Cs2GeCl6 (Fm-3m): calculated and measured properties

Lattice constant a
- measured: 10.23 Å (K2PtCl6 type)
- calculated, LDA: 9.84 Å
- calculated, PBEsol: 10.16 Å
- calculated, r²SCAN: 10.32 Å

Volume
- measured: 29.56 Å³/atom (diffraction)
- calculated, r2SCAN+D3(BJ)-ATM: 29.76 Å³/atom
- calculated, rev-vdW-DF2: 29.43 Å³/atom
- calculated, HSEsol: 29.84 Å³/atom
- calculated, PBEsol+D3(BJ): 27.09 Å³/atom
- calculated, PET-MAD-S 1.6 (machine-learned potential): 30.58 Å³/atom
- calculated, PBE: 32.91 Å³/atom
- calculated, r2SCAN+rVV10: 29.02 Å³/atom
- calculated, MACE-MPA-0 (machine-learned potential): 33.46 Å³/atom
- calculated, vdW-DF-cx: 29.37 Å³/atom
- calculated, LDA: 26.47 Å³/atom
- calculated, r2SCANh: 30.62 Å³/atom
- calculated, PET-MAD-S 1.6+D3(BJ) (machine-learned potential): 29.35 Å³/atom
- calculated, PBEsol: 29.53 Å³/atom
- calculated, r²SCAN: 30.56 Å³/atom

Density
- measured: 3.45 g/cm³ ((NH4)2PtCl6 type, single crystal)
- calculated, HSEsol: 3.41 g/cm³
- calculated, LDA: 3.842 g/cm³
- calculated, PBEsol: 3.446 g/cm³
- calculated, r²SCAN: 3.322 g/cm³
- calculated, r2SCAN+rVV10: 3.5 g/cm³
- calculated, rev-vdW-DF2: 3.45 g/cm³
- calculated, r2SCANh: 3.32 g/cm³
- calculated, vdW-DF-cx: 3.46 g/cm³

Formation energy
- measured: -1451 kJ/mol, or -1.671 eV/atom (formation enthalpy, single crystal, 298 K)
- calculated, PET-OMat-S (machine-learned potential): -1.609 eV/atom
- calculated, PET-MAD-S 1.6 (machine-learned potential): -1.677 eV/atom
- calculated, PBE: -1.479 eV/atom
- calculated, r²SCAN: -1.651 eV/atom
- calculated, PET-MAD-S 1.6+D3(BJ) (machine-learned potential): -1.742 eV/atom
- calculated, PBEsol: -1.509 eV/atom
- calculated, LDA: -1.685 eV/atom
- calculated, r2SCANh: -1.665 eV/atom
- calculated, rev-vdW-DF2: -1.605 eV/atom
- calculated, vdW-DF-cx: -1.62 eV/atom
- calculated, HSEsol: -1.563 eV/atom
- calculated, r2SCAN+rVV10: -1.744 eV/atom
- calculated, MACE-MPA-0 (machine-learned potential): -1.548 eV/atom
- calculated, r2SCAN+D3(BJ)-ATM: -1.722 eV/atom